First-principles data

compound	symmetry	theory	volume [Å³/atom]	experiment
IrNi$_8$	I4/mmm	r2SCAN	11.0	-
PtIr$_3$Mg$_2$Si$_4$	P$\bar{4}$m2	r2SCAN	15.8	-
Mn$_2$YSi	R3m	r2SCAN	18.5	-
Ga$_2$Au$_4$Sc$_3$	C2/m	r2SCAN	18.4	-
D023 MgAg3	I4/mmm	r2SCAN	17.4	MgAg3 (Pm-3m): volume = 17.34 Å³/atom (diffraction)
ScNiP2	P4/nmm	r2SCAN	14.6	-
AlGaLi$_2$Se$_4$	I$\bar{4}$	r2SCAN	23.3	-
BiTi$_2$Zr$_2$Sb	I4mm	r2SCAN	21.3	-
Fe$_2$Ra$_4$S$_4$I$_5$	I4/m	r2SCAN+rVV10	34.4	-
ReEuSr$_2$O$_6$	C2/m	r2SCAN	14.4	-
MoCs$_2$I$_5$Br	I4mm	r2SCAN+U+rVV10	40.1	-
Cr$_4$Ti$_2$Si$_3$C$_3$	C2/c	r2SCAN	11.2	-
AgAu4Zn	C2/m	r2SCAN	16.9	-
Sc4Ni3Cu2	C2/m	r2SCAN	15.7	-
CeYC2Br2	Cm	r2SCAN+rVV10	22.6	-
Fe$_2$Ca$_9$N$_8$	C2/m	r2SCAN	17.1	-